Simulation summary

SrInAlTe2Se2 (space group Pnc2) / r²SCAN / static relative permittivity: 11
stannite-type ZnCu$_{2}$GeS$_{4}$ / r²SCAN / average volume per atom: 19 A^3/atom
GeSi7 (space group P-4m2), -1.5% uniaxial strain along [001] / HSE06 / theoretical energy band gap: 0.9 eV
V$_{2}$CaO$_{6}$ (space group C2/m), -1.5% biaxial strain in the (001) plane / PBEsol (remark: without LO-TO splitting) / ω$_{max}$(Γ): 996 cm-1 [measured: unstrained V2CaO6 (C2/m): highest zone-centre phonon = 958 cm⁻¹ (powder, Raman spectroscopy)]
Pb$_{5}$SSe$_{2}$Te$_{2}$ (space group R3m) / HISS / theoretical min. direct gap: 1.064 eV / harmonic average of the effective mass of holes over crystal directions: 0.131 m_0
Sc2CuAgSn2S6 (space group Cm), +2% uniaxial strain along [100] / PBEsol / average volume per atom: 21 A^3/atom
AlTaB (space group Cmcm), on the lattice of MoAlB / r²SCAN / mean distance to the closest neighbouring atom: 2.175 Å / mean bond length between the Ta site and its 6 nearest neighbours: 2.363 Å
NbRb$_{3}$SeTe$_{3}$ (space group R3m) / B1WC / theoretical energy band gap: 2.1 eV
GaMn$_{2}$C (space group C2/m) / r²SCAN / enthalpy of formation: -0.2 eV per atom
CuTa (space group Cmcm) / MACE-MPA-0 (machine-learned potential) / G$_{VRH}$: 46.60 GPa / aggregate Young's modulus Y (VRH): 126.9 GPa / Poisson's ratio (Voigt–Reuss–Hill average): 0.362 / v$_{L}$ (polycrystal): 4.004 km s⁻¹ / aggregate shear-wave velocity V$_{S}$: 1.863 km s⁻¹ / Θ$_{D}$ (elastic): 252.6 K
SnGaCo$_{2}$Fe$_{8}$ (space group I4/mmm) / PBEsol / formation energy referenced to the P4/mmm phases of Fe$_{4}$CoGa and Fe$_{4}$CoSn: 0.578 meV/atom / Poisson's ratio (Voigt–Reuss–Hill average): 0.299 / v$_{L}$ (polycrystal): 5.635 km s⁻¹ / aggregate shear-wave velocity V$_{S}$: 3.016 km s⁻¹ / Θ$_{D}$ (elastic): 441.5 K
TiTa$_{5}$CN$_{5}$ (space group P3m1) / r²SCAN / average volume per atom: 11 A^3/atom